Computed values

r2SCAN0 predicts that RuO2 (P42/mnm) (remark: in its own antiferromagnetic order) has a net spin moment of 0.0 μB per atom.

r2SCAN+D3 predicts that cubic Nb3Ir (Pm-3n) has a volume per atom of 17 Å^3/atom. In experiments on it, the volume is 16.92 Å³/atom (diffraction).

revPBE+D3 predicts that chalcopyrite LiInTe2 (I-42d) has a computed Eg^dir of 1.65 eV. In experiments on it, the band gap is 1.5 eV (tetragonal, direct).

PET-OMat (a learned potential that was trained on PBE), at its own relaxed structure and not DFT's gives tetragonal KO2 (I4/mmm) an enthalpy of formation of -0.9 eV atom⁻¹. When KO2 (I4/mmm) is measured, the formation enthalpy is -0.9843 eV/atom (298.15 K, National Bureau of Standards evaluation of measured thermochemical data).

r2SCAN gives orthorhombic SbSBr (antimony sulfobromide) (Pnma) an E_coh of 2.78 eV atom⁻¹.

PBE0 gives LiGdF4 (I41/a) (remark: of the electrons alone, at long wavelengths) a n of 1.49 and a birefringence δ of 0.0335.

B3LYP gives Co3S4 (Fd-3m) a μ_spin(Co) of 2.41 μ_B.

r2SCAN gives Ruddlesden–Popper Sr3Ti2O7 (I4/mmm) a lattice parameter a of 3.905 Å and a c lattice constant of 20.344 Å. When it is measured, a = 3.899, c = 20.308 Å (Ruddlesden-Popper n=2).

r2SCAN+U predicts that cubic FeAl2O4 (iron aluminate) (Fd-3m) has a μ_spin(Fe) of 3.31 μ_B.

revPBE+D3 predicts that YAP (yttrium orthoaluminate) (remark: of the electrons alone, at long wavelengths) has a n of 2.03 and a birefringence δ of 0.0356. Experimentally, it has a refractive index of 1.938 (orthorhombic, single crystal, at 589 nm, birefringent) and a size of the birefringence of 0.017 (single crystal, at 589 nm).

r2SCAN-L predicts that A15 Cr3Ga (Pm-3n) has a μ_spin(Cr) of 0.00 μ_B.

RPBE gives CoF2 (P42/mnm) a bulk modulus B0 of 85 GPa. Experimentally, CoF2 (P42/mnm) has a bulk modulus of 110.41 GPa (rutile, 298 K, adiabatic, Hill average from single-crystal elastic constants, ultrasonic pulse).

rVV10 predicts that orthorhombic barium orthosilicate (Pnma) has an enthalpy of formation of -3.2 eV atom⁻¹. As measured, it has a formation enthalpy of -2284.9 kJ/mol, or -3.383 eV/atom (298 K).

OFR2 predicts that MnP-type palladium monogermanide has a lattice parameter a of 5.739 Å, a unit-cell parameter b of 3.561 Å and a c lattice constant of 6.212 Å. As measured, it has a = 5.782, b = 3.481, c = 6.259 Å (diffraction, on the paper's own axes).

AM05 predicts that sulvanite (Cu3VS4) has a computed Eg^dir of 1.40 eV.

rev-vdW-DF2 gives monoclinic GeP (C2/m) an enthalpy of formation of 0.0 eV atom⁻¹. In the lab, it shows a formation enthalpy of -24.3 kJ/mol, or -0.126 eV per atom (give or take 0.016, relative to white phosphorus, at 298 K, from the dissociation pressure).

r2SCAN+U gives rhombohedral Cr2O3 (chromia) (R-3c) (remark: the highest polar mode's) a transverse optical phonon frequency at the Γ point of 612 cm⁻¹.

vdW-DF3-opt2 gives Pd (palladium) a volume per atom of 15 Å^3/atom. As measured, Pd (Fm-3m) has a volume of 14.71 Å³/atom (diffraction).

PBEsol predicts that spinel nickel chromite (Fd-3m) has a volume per atom of 10 Å^3/atom. When NiCr2O4 (Fd-3m) is measured, the volume is 10.24 Å³/atom (302 K, diffraction).

vdW-DF3-opt2 gives orthorhombic Sm4GaSbS9 (Aea2) an enthalpy of formation of -1.7 eV atom⁻¹.

BLYP predicts that ferroelectric sodium nitrite has a lattice parameter a of 3.698 Å, a unit-cell parameter b of 5.491 Å and a c lattice constant of 5.654 Å. In the lab, it shows a = 3.518, b = 5.382, c = 5.535 Å (120 K, on the paper's own axes).

RPBE gives orthorhombic Cr3C2 (chrome carbide) (Pnma) an orientation-averaged shear modulus G of 164 GPa, an effective isotropic Young modulus Y of 417 GPa, an isotropic Poisson's ratio of 0.272, a c11 of 463 GPa, a c12 of 207 GPa and a c13 of 218 GPa. As measured, Cr3C2 (Pnma) has a shear modulus of 182 GPa (polycrystal, ultrasonic interferometry), a Young's modulus of 373 GPa (orthorhombic, ceramic) and a Poisson's ratio of 0.26 (polycrystal, ultrasonic interferometry).

SCAN predicts that orthorhombic perovskite lanthanum indate has a volume per atom of 14 Å^3/atom. In experiments on LaInO3 (Pnma), the volume is 13.97 Å³/atom (295 K, diffraction).

DD-r2SCANH with spin-orbit coupling gives tetragonal barium molybdate (r2SCAN-optimized structure) a computed band gap of 7.0 eV. In the lab, it shows an optical gap of 4.47 eV (scheelite, powder, ball-milled 30 min at 850 rpm, crystallite size 27 nm, UV-Vis absorption).